1. CaF6InV (P312), uniaxial strain ε = +2% along [0001]: HSE largest spin moment on one atom 1.867 μB, energy relative to the unstrained cell 0.153 meV/atom, uniaxial stress, positive in tension 0.419 GPa
2. AsBaSb (P2_1/m): r²SCAN lattice constant a 4.660 Å, lattice constant b 4.337 Å, lattice constant c 9.957 Å, density 5.628 g/cm³, mean distance to the nearest neighbour 2.957 Å, β of the conventional cell 101.6 °
3. alpha-divanadium pentoxide (Pmmn): rVV10 volume 12.9 Å³ per atom [measured: volume = 12.80 Å³/atom (292 K, diffraction)]
4. AuNi3S (Pm-3m): SOGGA lowest optical phonon at the zone centre (negative if imaginary) -132.4 cm⁻¹
5. C4Cr2Hf3N (R3m): MACE-MPA-0 (machine-learned potential) volume 10.8 Å³ per atom
6. BrClO6Tl2 (R3m): GGA-PBEsol shear modulus (Hill average) 9.85 GPa, Young's modulus (Hill average) 25.16 GPa, elastic constant C11 43.68 GPa, elastic constant C12 18.26 GPa, elastic constant C13 13.04 GPa
7. Mg3MnN2O (P4/mmm): TM net moment 0.42 μB per atom
8. Ba2O6YZr (C2/m): MACE-MPA-0 (machine-learned potential) volume 16.4 Å³ per atom
9. manganic fluoride (Pm-3m), treated as non-magnetic: GGA-PBEsol density of states within about 0.4 eV of the Fermi level 1.357 states/eV per atom, energy relative to the ferromagnetic start 1788 meV per Mn atom
10. Mn4NiPd3 (I4/mmm), fixed Mn4Co3Ni cell: rVV10 net moment 2.06 μB per atom
11. Ir3Si (I4/mcm), (110) plane strained biaxially by -3%: r²SCAN lattice constant a 5.253 Å, lattice constant c 7.754 Å, density 18.81 g/cm³, mean distance to the nearest neighbour 2.440 Å, shortest distance from Ir to its first shell of neighbours 2.375 Å, longest distance from Ir to its first shell of neighbours 3.102 Å [measured: unstrained Ir3Si (I4/mcm): density = 18.511 g/cm³ (X-ray); unstrained Ir3Si (U3Si type, I4/mcm): a = 5.222, c = 7.954 Å]
12. Cd3MnTe4 (R3m), ferromagnetic (0001) planes stacked antiferromagnetically: TASK largest spin moment on one atom 4.565 μB